compound; space group; lab value; functional; result
Ru/Co2/Rh1 at +0.5% strain; -; -; Quantum ESPRESSO (ultrasoft); workfunction 5.13 eV
zircon VLuO4; -; band gap = 3.79 eV (normal-incidence reflectance maximum); HSE; calculated VBM–CBM gap 4.48 eV
B1 SrS; -; smallest direct gap = 4.83 eV (NaCl structure, 2 K, at X), band gap = 4.1 eV; HSE; "calculated smallest direct gap 3.99 eV; calculated energy gap including spin-orbit interaction 3.43 eV"
Al2O3: the α-Al2O3(0001) surface with 1 F, 1 O and 1 H added, structure 795493; -; -; our DFT code (PBEsol); energy difference ΔE with respect to the starting configuration 0.75 eV
Ga2Zr2SiTe; Cmcm; -; r²SCAN+rVV10; ΔH_f -0.70 eV per atom
InY3O6; Ia-3; -; r²SCAN; ΔH_f -3.34 eV per atom
Al24Ga22In2N48 doped with carbon and strained to +2%; -; -; HSE (32% exact exchange); mixing energy with respect to the strain-free binaries 36 meV per cation
(0001)-oriented ZrLi2I6 surface; R-3; -; band alignment in G0W0 (on r²SCAN's bands); "quasiparticle ionisation energy (IE) from G_0W_0 7.65 eV; depth of the G0W0 conduction band minimum below the vacuum level at the most stable surface 4.27 eV"
chalcopyrite CuBTe2; -; -; HSE; calculated VBM–CBM gap 1.78 eV
Sc2OsIr; Fm-3m; -; r²SCAN; ΔH_f -0.77 eV per atom
GaPd2Ac; Pnma; -; r²SCAN; "crystal density 10.03 g/cm3; formation energy ΔE_cp relative to the most competing phases -8 meV atom⁻¹; cohesive energy (E_coh) 4.50 eV per atom; density of states at the Fermi level 0.47 per eV per atom"
(10-10)-oriented TlCl3 surface; R-3c; -; r²SCAN+rVV10; ionization potential (IP) 8.11 eV